Computed values

TaLaO4 (space group I4_1/a, no. 88), biaxially strained by +1.2% in the (001) plane by SCAN+rVV10 => energy relative to the unstrained cell 2.880 meV/atom, mean in-plane stress, positive in tension 2.931 GPa
AgZnCl3 (space group P-31m, no. 162) by DFT (PBEsol) => energy of formation -0.85 eV per atom
wurtzite BAs (space group P6_3mc, no. 186), under 12 GPa by PET-OMAD-S+D3(BJ) (machine-learned potential) => mean lattice thermal conductivity at 300 K 568.3 W/(m K), lattice thermal conductivity across the c axis at 300 K 582.9 W/(m K), lattice thermal conductivity along the c axis at 300 K 539.2 W/(m K), mean lattice thermal conductivity at 300 K with a single isotope of each element 600.6 W/(m K) [experiment: BAs (F-43m) at ambient pressure: thermal conductivity = 1320 W/(m K) (295 K), thermal conductivity = 1160 W/(m K) (295 K, time-domain thermoreflectance); BAs (zincblende, F-43m) at ambient pressure: thermal conductivity = 1160 W/(m K) (single crystal, 298 K, natural boron, highest of many spots, time-domain thermoreflectance)]
GaPd8 (space group I4/mmm, no. 139) by PET-MAD-S 1.6 (machine-learned potential) => energy of formation -0.24 eV per atom
HgZn3Ca4As4 (space group P1, no. 1) by DFT (PBEsol) => mean electron mass 0.31 electron masses
InCdMoF6 (space group P312, no. 149) by mBEEF => mean electron mass 0.74 electron masses
Ga2AuLa3 (space group P4/mmm, no. 123), biaxially strained by -0.75% in the (001) plane by DFT (PBEsol) => calculated band gap 0.00 eV
zinc-blende ZnSe, under uniaxial strain of -1.5% in the [001] direction by HSE06 hybrid DFT => calculated smallest direct gap 2.391 eV [experiment: unstrained ZnSe (F-43m): band gap = 2.8 eV (0 K)]
PdRuLa2 (space group P4/mmm, no. 123) by DFT (PBEsol) => resistivity times mean free path, ρλ (along c) 26.49 10⁻¹⁶ Ω m²
AlCuPtRu (space group F-43m, no. 216) by DFT (PBEsol) => energy of formation -0.39 eV per atom
IrRbS2 (space group R3m, no. 160) by PET-OMAD-S (machine-learned potential) => energy of formation -0.75 eV per atom
YPt2Al (space group R-3m) by HSEsol => calculated band gap 0.00 eV
Cr2SrF6 (space group P-31m, no. 162) by r2SCAN meta-GGA => energy of formation -3.08 eV per atom
Pt3La2Ca (space group P4/mmm, no. 123) by HISS => volume 23.6 Å³ per atom
HfTi2Hg3 (space group P4/mmm) by HSE06 hybrid DFT (remark: without LO-TO splitting) => top optical phonon 200 cm⁻¹
SnIn3 (space group Pmmn, no. 59) by DFT (PBEsol) (remark: doubtful) => density of states within about 0.2 eV of the Fermi level 0.455 states/eV per atom
AlPd6Mo (space group P4/mmm, no. 123) by DFT (PBEsol) => transverse speed of sound in a polycrystal 2.895 km/s, elastic Debye temperature 396.0 K
PdFe4V (space group F-43m, no. 216) by r2SCAN+rVV10 (remark: doubtful) => energy of formation -0.04 eV per atom
Nb5Ta (space group Cmmm, no. 65) by HSE06 hybrid DFT (remark: without LO-TO splitting) => top optical phonon 185 cm⁻¹
NbAlBa2O6 (space group Fm-3m, no. 225), under uniaxial strain of -1.2% in the [111] direction by DFT (PBEsol) (remark: without LO-TO splitting) => top optical phonon 767 cm⁻¹
YTaSb (space group P4/nmm) by DFT (PBEsol) => resistivity times mean free path, ρλ (in the basal plane) 16.11 10⁻¹⁶ Ω m², resistivity times mean free path, ρλ (along c) 29.99 10⁻¹⁶ Ω m², Poisson's ratio (Hill average) 0.326
Sn3NiBa (space group I4mm, no. 107), biaxially strained by +2% in the (001) plane by DFT (PBEsol) => volume 25.4 Å³ per atom
Au4Ag (space group C2/m) by r2SCAN meta-GGA => lattice constant a 5.074 Å, lattice constant b 14.51 Å, lattice constant c 2.878 Å, density 17.02 g/cm³, mean distance to the nearest neighbour 2.875 Å, mean distance from Au to its 12 nearest neighbours 2.915 Å
SrBaPCl (space group P3m1) by DFT-LDA => volume 33.7 Å³ per atom